Simulation summary

NaLiBeGeSe4 in I-4, +0.5% uniaxial strain along [001]
functional: DFT (PBEsol)
conduction-band effective mass: 0.65 m₀

Tl3AsS3 in #160, (0001) biaxial strain, ε = +1.6%
functional: HSE06@PBE
computed band gap: 1.30 eV

GaNiTa in #216
functional: SevenNet-l3i5 (machine-learned potential)
mean atomic volume: 15.6 Å^3/atom

L12 AgPt3, +1% uniaxial strain parallel to [110]
functional: vdW-DF3-opt2
remark: doubtful
density of states N(E) averaged over approximately E_F ± 0.2 eV: 0.936 states/eV per atom

2H-NbSe2 in P63/mmc, +3% uniaxial strain along [1-100]
functional: optB88-vdW
density of states N(E) averaged over approximately E_F ± 0.2 eV: 1.010 states/eV per atom
ΔE vs. the undeformed cell: 7.263 meV per atom
applied uniaxial stress (σ > 0 for tension): 3.429 GPa

fcc argon in #225, (111) biaxial strain, ε = -0.8%
functional: DSH
remark: doubtful: the differences between the cells may be largely numerical noise or rounding
computed direct gap E_g,dir: 14.70 eV
experiment: unstrained Ar (fcc, Fm-3m): band gap 14.2 eV

Zn4RuLu in #216
functional: OFR2
remark: doubtful: the average over energy may be far from the value at the Fermi level itself, and can even change the other way
density of states N(E) averaged over approximately E_F ± 0.2 eV: 0.595 states/eV per atom

Sn2In4Ag2Au3Cu in #25
functional: vdW-DF-C09
computed band gap: 0.00 eV

AgPtCuAl5 in P4mm
functional: PET-OMat-S (machine-learned potential)
bulk modulus: 101 GPa

Ca2TaPt4Si3 in P-4m2
functional: r²SCAN+SOC
mean atomic volume: 18.0 Å^3/atom

LuLiSn2 in P4/nmm
functional: PET-OMAD-S (machine-learned potential)
remark: without LO-TO splitting
highest optical phonon frequency at Γ: 366 1/cm

Al2InB2Sb4As in #44
functional: DFT (PBEsol)
formation energy: 0.16 eV/atom

AuAgNa8Br6 in #71
functional: HSE06 hybrid DFT
formation energy: -1.26 eV/atom

potassium hexafluorobismuthate (KBiF6) in #148
functional: HSE06 hybrid DFT
bulk modulus: 12 GPa

Fe2NbZr3 in #123, lattice parameters set to Ti3NbFe2 values
functional: r2SCAN meta-GGA
mean nearest-neighbour distance: 2.621 Å
Zr-site bond distance averaged over the first neighbor shell: 2.582 Å

Pt10NiPd in P2/m
functional: PBEsol+DMFT
long-time d-shell moment in the paramagnet (maximum over sites): 0.474 Bohr magnetons
max. instantaneous d moment: 1.050 Bohr magnetons
mass enhancement m*/m: 1.229

In2AgNi2Co3 in #160, lattice parameters set to Pd3Ni2AgIn2 values
functional: r2SCAN meta-GGA
computed band gap: 0.00 eV

Cr4Al3 in I4/mmm, +1.6% biaxial strain in the (001) plane, other dimensions held
functional: MACE-MPA-0 (machine-learned potential)
ΔE vs. the undeformed cell: 6.849 meV per atom
⟨σ_∥⟩ (tension positive): 5.019 GPa

Rh3Pu in #221
functional: r²SCAN-L
computed band gap: 0.00 eV
experiment: band gap 0 eV (AuCu3 type, metallic, no gap)

AcCsS2 in #194
functional: HSE06 hybrid DFT
computed band gap: 3.72 eV

TaNbMoS6 in Cm
functional: r²SCAN+D3(BJ)
formation energy: -1.13 eV/atom

Co2NiGa in P4/mmm
functional: GAM
remark: without LO-TO splitting
highest optical phonon frequency at Γ: 295 1/cm

Al4Nb2Dy in #139
functional: WC
net magnetic moment μ: 0.71 μ_B/atom

SnCa2Ba4GeTe8 in #12, +3% shear deformation between [001] and [010]
functional: DFT (PBEsol)
conduction-band effective mass: 0.40 m₀

Sc5SeP4 in #166
functional: DFT (PBEsol)
density of states N(E) averaged over approximately E_F ± 0.2 eV: 0.214 states/eV per atom

Sb4As2SeS2 in #1, Cm-ordered
functional: DFT (PBEsol)
energy relative to the C2/m ordering: -4.890 meV per atom

SnCdTlKTe4 in #23
functional: OFR2
formation energy: -0.53 eV/atom

Ce2ZrO6 in P-3m1
functional: DFT (PBEsol)
total (electronic + ionic) dielectric constant: 44.9

Ca3PbO4 in #221
functional: WC
elastic stiffness c44: 57.16 GPa
isotropic Poisson ratio (VRH): 0.261
polycrystalline longitudinal sound velocity: 5.936 km s⁻¹
transverse sound velocity v_t of the polycrystalline aggregate: 3.374 km s⁻¹
Debye temperature (elastic): 455.6 K

NbRbCl6 in #12
functional: r2SCAN meta-GGA
ρ_calc: 2.791 g cm⁻³
mean nearest-neighbour distance: 2.511 Å
a-axis lattice constant: 8.032 Å
b lattice parameter: 9.625 Å
lattice constant c: 6.272 Å
β (conventional cell): 106.3 deg

C4H10Cl2N10Zn in #15
functional: rVV10
mean atomic volume: 10.8 Å^3/atom
experiment: volume 11.06 Å³/atom (120 K, diffraction)

Al3GaBP5 in #160, (10-10) biaxial strain, ε = +1%
functional: r2SCAN meta-GGA
conduction-band effective mass: 0.21 m₀